First-principles data

Task: estimate the PBE result for Ba2 O6 Sn1 Ti1 (space group Fm-3m).
Answer: lattice constant a 8.198 Å, density 6.478 g/cm³ and mean distance to the nearest neighbour 2.187 Å

Q: What does r²SCAN+rVV10 give for Co2 Ni2 Pd1 Pt1 (space group P3m1) (uniaxially strained by +1.6% along [0001])?
A: The net magnetic moment is 1.00 μB per atom.

Task: estimate the PBE result for Rb3As5O9 (space group P31m) (on the lattice of Cs3As5O9).
Answer: mean distance to the nearest neighbour 1.961 Å and mean distance from the Rb site to its 7 nearest neighbours 3.225 Å

Experiment gives unstrained AlAs (F-43m) a shear modulus of 42.4 GPa and a Young's modulus of 116 GPa.
Q: What does MACE-MPA-0 (machine-learned potential) give for WZ AlAs (lattice parameters set to GaAs values)?
A: The shear modulus (Hill average) is 34.55 GPa, the Young's modulus (Hill average) is 90.93 GPa, the elastic constant C11 is 129.7 GPa, the elastic constant C12 is 62.72 GPa, the elastic constant C13 is 50.01 GPa and the elastic constant C33 is 156.2 GPa.

Experimentally, unstrained Ta (tetragonal beta-uranium type, P42/mnm) has a = 10.194, c = 5.313 Å (X-ray diffraction). Experimentally, unstrained Ta (β, P42/mnm) has a density of 16.326 g/cm³.
Q: What does PBE give for β-Ta (space group P42/mnm) ((001)-plane biaxial strain: -0.5%)?
A: The lattice constant a is 10.19 Å, the lattice constant c is 5.364 Å, the density is 16.17 g/cm³, the mean distance to the nearest neighbour is 2.731 Å, the shortest distance from Ta to its first shell of neighbours is 2.674 Å and the longest distance from Ta to its first shell of neighbours is 3.366 Å.

Q: What does CHGNet 0.3.0+D3(BJ) (machine-learned potential) give for alpha-LiAlO2 (uniaxially strained by +1.6% along [1-100])?
A: The lowest optical phonon at the zone centre (negative if imaginary) is 259.4 cm⁻¹.

Experimentally, WSe2 (P63/mmc) has a density of 9.2 g/cm³ (hexagonal, 298 K) and a = 3.277, c = 12.947 Å (X-ray diffraction).
Task: estimate the rVV10 result for 2H-WSe2.
Answer: density 8.849 g/cm³, mean distance to the nearest neighbour 2.574 Å, lattice constant a 3.352 Å, lattice constant c 13.19 Å and mean distance from the Se site to its 3 nearest neighbours 2.574 Å

Task: estimate the PBE result for Li1 Na1 Nb2 O6 (space group R3) ((0001)-plane biaxial strain: +2%).
Answer: mean electron effective mass 1.14 electron masses

Q: What does PBE give for SnSi2 (space group P-3m1)?
A: The elastic constant C44 is 36.83 GPa.

Q: What does SCAN give for Pb3 S5 Sn2 (space group C2/m)?
A: The volume is 25.6 Å³ per atom.

Task: estimate the HSE06@PBE result for SrMg2P2 (space group P-3m1).
Answer: calculated smallest direct gap 2.970 eV

In the lab, ZrO2 (monoclinic, P21/c) shows a smallest direct gap of 5.3 eV (electron energy loss spectroscopy).
Q: What does r2SCAN give for fluorite ZrO2?
A: The calculated smallest direct gap is 4.269 eV.